Simulation summary

W2Mo2Se7Te (space group P3m1, No. 156) by PBE+D3(BJ) -> theoretical widest gap near the Fermi level 0.598 eV, theoretical gap between filled and empty levels 0.598 eV
Mg4I3Br5, atomically thin sheet by r²SCAN+rVV10 -> theoretical widest gap near the Fermi level 4.661 eV, theoretical gap between filled and empty levels 4.661 eV
RuGeS (space group Pmn21) by HSE06@PBE -> theoretical widest gap near the Fermi level 1.254 eV, theoretical gap between filled and empty levels 1.254 eV
Si2N2O (space group Cmc21), neutral Si vacancy, 30-atom cell by PBE+D3 -> theoretical widest gap near the Fermi level 4.048 eV, theoretical gap between filled and empty levels 0.333 eV
Tl3Cl2I (space group P-6m2, No. 187) by hybrid DFT (HSE06) -> theoretical widest gap near the Fermi level 2.802 eV, theoretical gap between filled and empty levels 2.802 eV
tungstia (space group P2_1/c, No. 14), N_{O} (site 2 of 3), 8.33% N by hybrid DFT (HSE06) (remark: doubtful) -> theoretical widest gap near the Fermi level 0.673 eV; vs experimental value: undoped WO3 (monoclinic): band gap 2.6 eV (approximate value)
CSi5N8 (space group I-4, No. 82), Si_{C}⁰, 56-atom cell by DFT (PBE) -> theoretical widest gap near the Fermi level 2.543 eV, theoretical gap between filled and empty levels 2.543 eV
hafnium germanate (space group Pmn2_1, No. 31), Ta_{Hf}, 1 in 4 by mBJ -> theoretical widest gap near the Fermi level 3.394 eV, theoretical gap between filled and empty levels 0.000 eV
fergusonite LaNbO4 (space group C2/c), neutral O vacancy, 24-atom cell by HSE06@PBE -> theoretical widest gap near the Fermi level 3.693 eV, theoretical gap between filled and empty levels 2.225 eV; vs experimental value: undoped LaNbO4 (monoclinic fergusonite, C2/c): band gap 4.35 eV (powder, UV-vis diffuse reflectance)
Cd2SSe (space group P-4m2, No. 115), Se_{Cd}⁰, 32-atom cell by DFT (r2SCAN) -> theoretical widest gap near the Fermi level 1.052 eV, theoretical gap between filled and empty levels 1.052 eV
Ba2ZrTiO6 (space group Fm-3m, No. 225) by DFT (PBE) -> theoretical widest gap near the Fermi level 2.348 eV, theoretical gap between filled and empty levels 2.348 eV; vs experimental value: Ba2ZrTiO6 (alloy, Pm-3m): band gap 3.3 eV (diffuse reflectance)
Pb2SnSe3 (space group P-3m1, No. 164) by hybrid DFT (HSE06) -> theoretical widest gap near the Fermi level 0.412 eV, theoretical gap between filled and empty levels 0.412 eV; vs experimental value: Pb2SnSe3 (alloy, Fm-3m): band gap 0.1 eV (film, doped, 2 K, infrared Landau-level magneto-spectroscopy)
N-phase sodium metaniobate by DFT (PBEsol) -> theoretical widest gap near the Fermi level 2.663 eV, theoretical gap between filled and empty levels 2.663 eV; vs experimental value: NaNbO3 (Pbcm): band gap 3.28 eV (approximate)
corundum-type diindium trioxide (space group R-3c, No. 167) by SCAN -> theoretical widest gap near the Fermi level 1.681 eV, theoretical gap between filled and empty levels 1.681 eV; vs experimental value: optical gap 3.7 eV (corundum (α))
LuScSi2O7 (space group C2, No. 5), Al_{Si}, 1 in 8 by HSEsol -> theoretical widest gap near the Fermi level 5.393 eV, theoretical gap between filled and empty levels 1.036 eV, net spin moment of the cell 1 μB, largest spin moment on one atom 0.478 μB
CoCO3 (space group R-3c) by PBEsol+U (remark: not the ground state; doubtful) -> theoretical widest gap near the Fermi level 2.380 eV
ScIn2AlN4 (space group Cmmm) by DFT (PBEsol) -> theoretical widest gap near the Fermi level 1.072 eV, theoretical gap between filled and empty levels 1.072 eV
SnGeSi4N8 (space group Pm, No. 6), v_{Si}⁰ (site 3 of 4), 28-atom cell by DFT (LDA) -> theoretical widest gap near the Fermi level 0.425 eV, theoretical gap between filled and empty levels 0.425 eV
CsNaH2O2 (space group Pm, No. 6), Na_{i}⁰, 48-atom cell by MS2 (remark: doubtful: the moment doesn't fit the electron count, so bands are partly filled on this k-mesh) -> theoretical widest gap near the Fermi level 2.483 eV, theoretical gap between filled and empty levels 0.000 eV
silicon(IV) oxide (space group C2, No. 5), N_{O} (site 3 of 8), 6.25% N by HSE06@PBE -> theoretical widest gap near the Fermi level 3.584 eV, theoretical gap between filled and empty levels 2.892 eV, net spin moment of the cell 1 μB, largest spin moment on one atom 0.284 μB; vs experimental value: undoped SiO2 (amorphous, fused silica): band gap 9.0 eV (298 K)
zinc tin trioxide (space group R32, No. 155), Bi_{Zn}, 1 in 8 by DFT (r2SCAN) -> theoretical widest gap near the Fermi level 1.418 eV, theoretical gap between filled and empty levels 0.000 eV; vs experimental value: ZnSnO3 (phase not stated): band gap 3.5 eV (1e+20 carriers per cm³)
HfZr3O8 (space group P-42m, No. 111), Cu_{i}⁰, 24-atom cell by DFT (PBEsol) -> theoretical widest gap near the Fermi level 2.762 eV, theoretical gap between filled and empty levels 0.000 eV
GeSi3O8 (space group Immm, No. 71) by hybrid DFT (HSE06) -> theoretical widest gap near the Fermi level 6.071 eV, theoretical gap between filled and empty levels 6.071 eV
hexagonal diamond elemental silicon (space group P6_3/mmc, No. 194), under -1.5% of biaxial strain in the (0001) plane by hybrid DFT (HSE06) -> theoretical widest gap near the Fermi level 0.988 eV, theoretical gap between filled and empty levels 0.988 eV; vs experimental value: unstrained Si (4-layer polytype, P63/mmc): band gap 1.2 eV (optical transmission)
GeSi9 (space group I-4), C substituting for Ge, 1 in 4 by DFT (PBEsol) (remark: doubtful: the k-points may have missed a band edge, or a crossing of bands) -> theoretical widest gap near the Fermi level 0.476 eV, theoretical gap between filled and empty levels 0.476 eV
Na3AlP2 (space group C2/c, No. 15) by PBEsol0 -> theoretical widest gap near the Fermi level 2.848 eV, theoretical gap between filled and empty levels 2.848 eV
wurtzite CdSe (space group P63mc), neutral O interstitial, 36-atom cell by HSE06@PBE (remark: doubtful: the step to a band edge, which was taken from another method's bands, may not hold here) -> theoretical widest gap near the Fermi level 1.500 eV, theoretical gap between filled and empty levels 1.500 eV; vs experimental value: undoped CdSe (wurtzite, P63mc): band gap 1.75 eV (298 K)
orthorhombic magnesium germanium nitride, O_{N} (site 1 of 2), 1 in 16 by r²SCAN+rVV10 -> theoretical widest gap near the Fermi level 2.865 eV, theoretical gap between filled and empty levels 0.000 eV; vs experimental value: MgGeN2 (Pna21): band gap 4.28 eV (film, optical transmittance)
In3GaTeSe3 (space group P3m1, No. 156), O_{i}⁰, 32-atom cell by HSE06@PBE -> theoretical widest gap near the Fermi level 1.083 eV, theoretical gap between filled and empty levels 1.083 eV
Mg6S2Se3Te (space group P3m1, No. 156), Br_{Se} (site 1 of 3), 1 in 12 by DFT (r2SCAN) -> theoretical widest gap near the Fermi level 1.949 eV, theoretical gap between filled and empty levels 0.000 eV
Hf2ZrS5Se (space group P3m1, No. 156), I_{Se}, 1 in 4 by DFT (LDA) -> theoretical widest gap near the Fermi level 0.585 eV, theoretical gap between filled and empty levels 0.000 eV
LaYO3 (space group P3m1), N substituting for O (site 7 of 9), 3.7% N by revPBE -> theoretical widest gap near the Fermi level 3.264 eV, theoretical gap between filled and empty levels 0.000 eV